DFT results

1. trigonal Cd5 S5 Sn1 Te1 (P3m1, trigonal): PBEsol density 6.153 g/cm³, mean distance to the nearest neighbour 2.758 Å, lattice constant a 3.911 Å, lattice constant c 19.73 Å, mean distance from the Cd site to its first shell of neighbours 2.741 Å
2. tetragonal As1 Cs2 Sb1 Sr2 (P4mm, tetragonal): PBEsol lowest optical phonon at the zone centre (negative if imaginary) 26.63 cm⁻¹
3. tetragonal Ag4 B1 Cu2 Sc2 (I4/mmm, tetragonal): PBEsol density of states within about 0.2 eV of the Fermi level 0.734 states/eV per atom
4. monoclinic Cd3 Mg2 S4 Se1 (Cm, monoclinic): HSE06 calculated smallest direct gap 2.743 eV
5. rhombohedral Fe1 Hf2 Li1 O6 (R3, rhombohedral), in the unit cell of LiFeTi2O6: r²SCAN (remark: without LO-TO splitting) top optical phonon 788 cm⁻¹
6. Fe4CoNiB4 (C2/m): r²SCAN density of states within about 0.4 eV of the Fermi level 0.577 states/eV per atom, spin polarisation near the Fermi level -42.26 %, highest zone-centre vibration of the computed cell 801.5 cm⁻¹, largest spin moment on one atom 2.412 μB
7. trigonal Cs1 Ga1 H1 P1 (P3m1, trigonal): GW (G₀W₀@HSE06) calculated smallest direct gap 2.804 eV
8. tetragonal PbTiO3 (P4mm), +2% biaxial strain in the (100) plane: r²SCAN (remark: doubtful: two programs disagree under PBEsol) lattice constant c 4.576 Å [observed: unstrained PbTiO3 (P4mm): a = 3.904, c = 4.157 Å (295 K, experimental ambient value quoted from Joseph et al.)]